Experimentally, unstrained MoP (P-6m2) has a volume of 14.35 Å³/atom (diffraction). We ran WC on hexagonal MoP (-2% equibiaxial strain in (0001)) and found that its cell volume per atom is 13.8 Å^3/atom.
When cobalt palladium silicide (Co2PdSi6) [P-3m1] is calculated with MACE-MPA-0 (machine-learned potential), the cell volume per atom is 14.0 Å^3/atom.
We ran PBEsol on platinum nickel silicide (PtNi3Si4) [Pm] (+1.5% biaxial strain in (001), no Poisson relaxation) and found that its density of states within about 0.2 eV of the Fermi energy is 0.271 states/eV per atom, its total energy per atom referenced to zero strain is 7.225 meV/atom and its mean in-plane stress (negative in compression) is 6.109 GPa.
When hafnium tin sulfide (HfSnS4) [Cmmm] is calculated with PET-OMat-S (machine-learned potential), the cell volume per atom is 23.4 Å^3/atom.
We ran PET-MAD-S 1.6 (machine-learned potential) on ScGaP2 [R-3m] and found that its formation enthalpy is -0.71 eV/atom.
We ran PBEsol on Sc5InN6 [C2/m] and found that its cell volume per atom is 11.4 Å^3/atom.
We ran PW91 on Ga4Sb3P [P-43m] (remark: doubtful) and found that its density of states within about 0.2 eV of the Fermi energy is 0.019 states/eV per atom.
When SnSiGeAs4 [P2] (-1.5% biaxial strain in the (001) plane) is calculated with PBE, the cell volume per atom is 24.6 Å^3/atom.
When unstrained NaCrSe2 (R-3m) is measured, the volume is 20.50 Å³/atom (300 K, diffraction). When sodium chromium selenide (NaCrSe2) [R-3m] (+3% equibiaxial strain in (0001)) is calculated with LDA, the cell volume per atom is 20.0 Å^3/atom.
When In4AsSb3 [Amm2] is calculated with PET-OMAD-S (machine-learned potential), the cell volume per atom is 32.9 Å^3/atom.
We ran PBEsol on Sn2ZnH6 [I4/mmm] and found that its ρ_calc is 5.384 g/cm³, its average nearest-neighbor distance is 1.991 Å, its a-axis length is 3.400 Å, its c is 16.48 Å and its ⟨d_NN⟩ (Sn site, 8-fold coordination) is 2.373 Å.
We ran PBE+D3(BJ) on tin molybdenum vanadium sulfide (SnMo2VS8) [P-6m2] and found that its density of states within about 0.4 eV of the Fermi energy is 0.202 states/eV per atom, its spin polarization P close to the Fermi level is -23.38 % and its largest single-site spin moment (m_max) is 0.764 μB.
When ZnGeO2 [P4/nmm] is calculated with vdW-DF-C09, the density of states within about 0.2 eV of the Fermi energy is 0.150 states/eV per atom.
We ran PBE on Co3Pd2Ni3 [Pm] (-2% biaxial strain in the (001) plane) and found that its cell volume per atom is 11.9 Å^3/atom.
We ran WC on the Co-Pt-Al compound CoPtAl [P3m1] and found that its calculated VBM–CBM gap is 0.00 eV.
When Al4Sb3As [Amm2] is calculated with HSE06@PBE, the calculated VBM–CBM gap is 1.00 eV.
We ran PBEsol on hafnium tantalum titanium silicide (HfTaTi2Si4) [Pmmm] (pressurized to 12 GPa) and found that its density of states within about 0.2 eV of the Fermi energy is 0.505 states/eV per atom.
We ran PBE on Na2CO3 [C2/m] (+3% equibiaxial strain in (010)) (remark: doubtful) and found that its lowest optical phonon frequency at Γ (imaginary shown as negative) is -90.76 cm-1.
When MoTaS2Se2 [P3m1] (+1.5% equibiaxial strain in (0001)) is calculated with rev-vdW-DF2, the total energy per atom referenced to zero strain is 6.474 meV/atom and the mean in-plane stress (negative in compression) is 3.381 GPa.
When lead hafnium titanium oxide (Pb3HfTi2O9) [P-3m1] is calculated with HSEsol, the calculated VBM–CBM gap is 3.32 eV.
We ran PBE on the Ni-Zn-Sn compound Ni2ZnSn6 [P4/mbm] and found that its formation enthalpy is -0.05 eV/atom.
We ran PBE on the Sc-Pt-Zn compound Sc2PtZn [Fm-3m] (remark: without LO-TO splitting) and found that its top zone-centre optical mode is 229 cm-1.
When unstrained RbI (rock salt, Fm-3m) is measured, the band gap is 6.3 eV (mostly low-temperature values). We ran r2SCANh on rubidium iodide (RbI) [Pm-3m] (fixed KI cell) and found that its calculated VBM–CBM gap is 5.12 eV.
We ran PBE on ZrCrN2 [P4/mmm] and found that its net magnetic moment μ is 0.74 Bohr magnetons per atom.